First-principles data

Formula & Symmetry & Case & Theory & Computed E$_g$ [eV] & experiment \\
\hline
Au$_2$Al & - & (110) slab, ~8 Å thick & DFT-PBEsol & 0.0 & - \\
W$_2$Al & P$\bar{3}$m1, no. 164 & (11$\bar{2}$0) facet, 8.9 Å thick & DFT-r2SCAN & 0.0 & - \\
KNa3Cu4S4 & C2/m & - & DFT-HSE06 & 1.4 & - \\
SrMg$_2$O$_3$ & Immm, no. 71 & (010) facet, 8.3 Å thick & HISS+SOC & 4.7 & - \\
Fe$_4$Ge & - & (110) slab, thickness of about 9 Å, with substitution of the outermost Fe by Os & DFT-PBEsol & 0.0 & - \\
RbSb & P2$_1$2$_1$2$_1$, no. 19 & (001) facet, 19.1 Å thick & sX-LDA & 0.9 & bulk RbSb (P212121): band gap 0.88 eV \\
Hf5TaFe4 & P4/mmm & (110) surface, 8.8 Å film & DFT-r2SCAN & 0.0 & - \\
Fe$_8$S$_4$Te$_3$Se & I4mm, no. 107 & - & r2SCAN-L & 0.0 & - \\
Mn2Sn3O8 & C2/m & - & PBEsol+DMFT & 2.8 & - \\
Sr$_2$AlBiO$_6$ & I4/m, no. 87 & (100) facet, 11.1 Å thick & DFT-HSE06 & 1.6 & - \\
In$_2$Al$_3$P$_2$As$_3$ & C2, no. 5 & (100) facet, 13.6 Å thick & HISS & 2.0 & - \\
Ba2LiAgCu2As4 & P-4m2 & - & HSE03 & 0.0 & - \\
RuRh$_4$Pt$_4$ & I4/mmm, no. 139 & - & rMS-RPBEl & 0.0 & - \\
Fr$_3$Ag$_3$Sb$_2$ & R$\bar{3}$m, no. 166 & - & DFT-HSE06 & 1.8 & - \\
TiNb5Ge3 & R3 & - & DFT-PBEsol & 0.0 & - \\
BaRh2Si2 & P21/c & - & DFT-r2SCAN & 0.0 & - \\
RuPtNi$_2$Al$_2$ & P4mm, no. 99 & (110) facet, 7.9 Å thick & r2SCAN+rVV10 & 0.0 & - \\
AgIn$_3$ & P$\bar{6}$m2, no. 187 & (11$\bar{2}$0) facet, 9.7 Å thick & DFT-PBEsol & 0.0 & - \\
PbCd$_2$SeTe$_2$ & Cm, no. 8 & (010) facet, 9.0 Å thick & HSE12s & 2.0 & - \\
KNaGe2As2 & - & (11-20) film, about 8 Å thick & HSE12s & 0.9 & - \\
La4PdZn & P4/mcc & (101) surface, 4.7 Å film & DFT-HSE06 & 0.0 & - \\
WZnAl$_2$ & I$\bar{4}$m2, no. 119 & - & DFT-r2SCAN & 0.0 & - \\
ordered Cd$_{0.8}$Hg$_{0.2}$Te & Cm, no. 8 & - & DFT-PBEsol & 0.3 & Cd0.8Hg0.2Te (alloy, F-43m): band gap 1.05 eV (300 K, optical transmission) \\
BaSO4 & Pnma & (001) surface, 3.6 Å film & HSE12 & 6.4 & - \\
Y$_4$HfN$_5$ & I4/m, no. 87 & (110) facet, 5.3 Å thick & DFT-HSE06 & 0.0 & - \\
Ba$_4$Ni$_7$PtP$_{12}$ & P$\bar{1}$, no. 2 & - & DFT-PBEsol & 0.0 & - \\
VWGeSi3 & P4mm & (110) surface, 4.5 Å film & DFT-HSE06 & 0.0 & - \\
Ba$_2$SnBi$_2$ & Immm, no. 71 & (001) facet, 15.3 Å thick & r2SCAN+SOC & 0.0 & - \\
Sr$_2$CaAsPO$_8$ & R3m, no. 160 & - & GW (G0W0@r2SCAN) & 7.6 & - \\
stillwellite-type strontium borophosphate & - & - & DFT-r2SCAN & 6.3 & - \\
VMoPt$_4$ & Pmmm, no. 47 & - & DFT-PBEsol & 0.0 & - \\
SnHg$_3$Se$_4$ & Pmn2$_1$, no. 31 & (110) facet, 11.4 Å thick & HISS+SOC & 1.7 & - \\